Within r2SCAN meta-GGA, SrLaNbO5 (space group P21/c, No. 14) (no spin) is found to have a crystal density of 5.39 g/cm3 and an atomization energy per atom of 6.60 eV atom⁻¹. Within r2SCAN meta-GGA, TiCrC2 (space group P63/mmc, No. 194) is found to have a crystal density of 5.65 g/cm3, an energy relative to competing phases of 60 meV atom⁻¹, an atomization energy per atom of 6.28 eV atom⁻¹ and a density of states at the Fermi level of 0.08 per eV per atom. K2BaBi3MnFe5O15 (space group P-1, No. 2) was studied in r2SCAN meta-GGA, where its V/N equals 15.1 Å^3/atom. Within r2SCAN+rVV10, the (211) surface of Al2GeS (space group I-42d) is found to have a surface energy of 0.96 J/m^2. BiCu(CO3)2 (space group Pbcn, No. 60) was studied in r2SCAN+rVV10, where its formation energy per atom equals -1.27 eV atom⁻¹. Within r2SCAN+rVV10, ScMgAsTe (space group Pnma, No. 62) is found to have a V/N of 23.1 Å^3/atom. Within the learned potential PET-MAD, at its own relaxed structure and not DFT's, SrNbO2 (space group P-3m1) is found to have a mean atomic volume of the MLFF-optimized structure of 15.87 Å^3/atom, a MLIP formation energy (MLIP-relaxed structures) of -2.183 eV atom⁻¹ and a formation energy with respect to competing phases, with relaxations and energies from the same ML interatomic potential of 518 meV atom⁻¹. Sc4Ge4NO2F27 (space group Pm, No. 6) was studied in r2SCAN+rVV10, where its formation energy per atom equals -3.08 eV atom⁻¹. YRuVO6 (space group P-1, No. 2) was studied in r2SCAN meta-GGA, where its crystal density equals 5.45 g/cm3, its energy relative to competing phases equals 59 meV atom⁻¹, its atomization energy per atom equals 6.11 eV atom⁻¹ and its density of states at the Fermi level equals 0.15 per eV per atom. Fe3CoGe4 (space group R3, No. 146) was studied in r2SCAN meta-GGA, where its V/N equals 12.7 Å^3/atom. CoSiO4 (space group I-4) was studied in HSE06 hybrid DFT, where its formation energy per atom equals -1.72 eV atom⁻¹. Within r2SCAN+rVV10, CoGa2VTe6 (space group C2/m, No. 12) is found to have a crystal density of 6.14 g/cm3, an atomization energy per atom of 3.43 eV atom⁻¹ and a density of states at the Fermi level of 0.304 per eV per atom. Within r2SCAN meta-GGA, NbVMn4 (space group F-43m, No. 216) is found to have a formation energy per atom of 0.05 eV atom⁻¹. Within r2SCAN meta-GGA, Y6Fe3Ni (space group R-3m) is found to have a maximum on-site magnetic moment of 1.89 μ_B, a Js of 0.00 T, an abs(P(EF)) of 0.00 % and a ferromagnetic stabilization energy relative to the lowest competing magnetic order of -37 meV per magnetic atom. RaMn2N2 (space group I4/mmm, No. 139) was studied in r2SCAN meta-GGA, where its elastic shear modulus equals 47 GPa and its modulus of elasticity in tension equals 121 GPa. Within r2SCAN meta-GGA, TaCo (space group Pm-3m, No. 221) is found to have a formation energy per atom of -0.21 eV atom⁻¹. Within HSE06 hybrid DFT, K2CuCo2(SH)S3 (space group Aem2) is found to have a computed direct band gap of 2.52 eV. Within r2SCAN+rVV10, RuIrO4 (space group Cmmm, No. 65) is found to have a maximum on-site magnetic moment of 0.48 μ_B, a Js of 0.00 T, an abs(P(EF)) of 0.00 % and a ferromagnetic stabilization energy relative to the lowest competing magnetic order of -14.5 meV per magnetic atom. Within r2SCAN meta-GGA, ScRuMoO6 (space group Cmm2, No. 35) (remark: the magnetic order is undecided) is found to have a net magnetization of 0.12 Bohr magnetons per atom. In experiments on BaTiS3 (quasi-1D hexagonal, P63cm), the band gap is 0.28 eV (optical absorption) and the band gap is 0.35 eV (polarised infrared transmission). Within QSGW with the vertex, BaTiS3 (space group Pnma, No. 62) is found to have a vertex-corrected QSGW band gap of 1.14 eV and a minimum direct band gap from QSGW with vertex corrections of 1.14 eV. In2Se2S (space group Cc, No. 9) was studied in r2SCAN+rVV10, where its elastic shear modulus equals 14 GPa and its modulus of elasticity in tension equals 37 GPa. MnCu4C2S2 (space group P1) was studied in r2SCAN+rVV10, where its crystal density equals 5.15 g/cm3, its energy relative to competing phases equals 76 meV atom⁻¹, its atomization energy per atom equals 4.86 eV atom⁻¹ and its density of states at the Fermi level equals 0.10 per eV per atom. Nb2Ni3P4 (space group P21/m) was studied in r2SCAN+rVV10, where its V/N equals 13.8 Å^3/atom. BaTi2Se5 (space group I4/mmm) was studied in r2SCAN meta-GGA, where its crystal density equals 4.56 g/cm3, its energy relative to competing phases equals 311 meV atom⁻¹, its atomization energy per atom equals 4.29 eV atom⁻¹ and its density of states at the Fermi level equals 0.37 per eV per atom. Ca2ZrO4 (space group Pbam, No. 55) was studied in r2SCAN meta-GGA, where its computed band gap Eg equals 4.37 eV. W26S53 (space group Cm, No. 8) was studied in r2SCAN+D4, where its single-layer E_vac − E_VBM (E_vac − EF for a metal) equals 5.91 eV, its ΔE_vac across an isolated layer equals 0.13 eV, its computed band gap increase from bulk to freestanding monolayer equals 0.46 eV, its net sheet magnetisation of a free-standing layer equals 0 μB per nm² and its energy cost of exfoliation per unit area (ΔE_exf) equals 16.1 meV/Å². Si2Bi2Se (space group P-3, No. 147) was studied in r2SCAN+rVV10, where its net magnetization equals 0.00 Bohr magnetons per atom. Ta2MoS8 (space group Pban, No. 50) was studied in rev-vdW-DF2, where its crystal density equals 4.46 g/cm3 and its energy relative to competing phases equals 219 meV atom⁻¹. In2WO3 (space group Cmcm, No. 63) was studied in r2SCAN meta-GGA, where its net magnetization equals 0.00 Bohr magnetons per atom. HfZr2C (space group Cm, No. 8) (no spin) was studied in r2SCAN meta-GGA, where its formation energy per atom equals -0.54 eV atom⁻¹. CaCdTe2 (space group P-421m) was studied in r2SCAN meta-GGA, where its B0 equals 31 GPa. Within r2SCAN meta-GGA, Ca5Cu4S7 (space group P63/mmc, No. 194) is found to have a crystal density of 3.65 g/cm3, an energy relative to competing phases of 25 meV atom⁻¹ and an atomization energy per atom of 4.51 eV atom⁻¹.